lanthanum yttrium tantalum oxide (LaYTa2O8) in C2, no. 5
functional: RPBE
remark: doubtful: it includes the strain energy of another functional's geometry
E_form: -3.04 eV per atom

Ba2TiSnO6 in P4/mmm
functional: PBEsol
atomic volume: 13.3 Å3/atom

barium iron tantalum oxide (Ba2FeTaO6) in P4/mmm, no. 123
functional: LDA+U
remark: not the ground state
net magnetic moment μ: 0.50 μB per atom

vanadium oxide (V2O5) in I4/mmm, no. 139
functional: PBE
atomic volume: 15.5 Å3/atom
lab value: V2O5 (Pmmn): volume = 12.65 Å³/atom (diffraction)

SrAl2HfO6 in Imm2, +1.6% biaxial strain in the (001) plane
functional: r2SCAN
hole effective mass m_h* harmonically averaged over directions: 1.270 m_e

L12 Al3Sc
functional: vdW-DF-cx
elastic constant C44: 73.01 GPa
Poisson's ratio ν_H in the Hill approximation: 0.182
polycrystalline longitudinal elastic wave velocity v_l: 7.763 km s⁻¹
v_t (polycrystal): 4.838 km s⁻¹
Debye temperature from elastic constants: 614.6 K
lab value: Poisson's ratio = 0.201

ordered Mg0.25Cd0.75S0.375Se0.625 in Cm, no. 8, +2% equibiaxial strain in (001), other strain components zero
functional: r2SCAN
avg. NN distance r_NN: 2.588 angstrom
minimum distance from S to its nearest neighbors: 2.474 angstrom
maximum first-shell bond length around sulfur: 2.615 angstrom

scandium nitride (ScN) in P63/mmc, no. 194, (0001) in-plane biaxial strain of -1.5%
functional: LDA
remark: doubtful: the gap is so narrow that the bands may be inverted
hole effective mass m_h* harmonically averaged over directions: 0.326 m_e